Calculations on tetragonal CuMg2AlS4 in I-42m, tetragonal with DFT-r2SCAN yield a formation energy of -1.29 eV per atom.

Calculations on monoclinic TlNbO4 in P2/c, monoclinic with DFT-r2SCAN yield a formation energy of -2.04 eV per atom.

Calculations on rhombohedral Ni2InSbO6 in R3, rhombohedral with r2SCAN+U yield a formation energy of -1.58 eV per atom.

Calculations on monoclinic Ta2NbTe6 in C2/m, monoclinic (non-spin-polarized) with r2SCAN+rVV10 yield a formation energy of -0.47 eV per atom.

With DFT-r2SCAN, we obtain for orthorhombic MgCoZn in Imma, orthorhombic a formation energy of -0.09 eV per atom.

With DFT-r2SCAN, we obtain for monoclinic Hf5N2 in C2/c, monoclinic a formation energy of -1.18 eV per atom.

Calculations on In3AsSe2S in Cm with r2SCAN+rVV10 yield a formation energy of -0.57 eV per atom.

Calculations on orthorhombic gadolinium tritelluride (GdTe3) in Cmcm, orthorhombic with r2SCAN+rVV10 yield a formation energy of -1.09 eV per atom. Measurements on it find a formation enthalpy of -385.9 kJ/mol, or -0.9999 eV/atom (298 K, EMF of concentration cells against a GdTe electrode).

With r2SCANh, we obtain for Ag2O3 in Fdd2 a formation energy of 0.07 eV per atom. Experiment gives it a formation enthalpy of 33.9 kJ/mol (298 K).

With DFT-r2SCAN, we obtain for monoclinic LiCa2Nb3O10 in P2_1/c, monoclinic a formation energy of -3.05 eV per atom.

With PBE0, we obtain for tetragonal WO2F in I4/mcm, tetragonal a formation energy of -2.15 eV per atom.

Calculations on orthorhombic tin(IV) sulfide (SnS2) in Fdd2, orthorhombic with DFT-r2SCAN yield a formation energy of -0.41 eV per atom. In experiments on SnS2 (P-3m1), the formation enthalpy is -167 kJ/mol, or -0.577 eV/atom (298 K).

With DFT-r2SCAN, we obtain for trigonal Hf4CN in P-3m1, trigonal a formation energy of -1.03 eV per atom.

With r2SCAN+U, we obtain for CaV3O6 in P21/c a formation energy of -2.74 eV per atom.

Calculations on cubic TiV2O7 in Pa-3, cubic with DFT-HSE06 yield a formation energy of -2.65 eV per atom.

With r2SCAN+rVV10, we obtain for orthorhombic InSn2S4 in Cmmm, orthorhombic a formation energy of -0.56 eV per atom.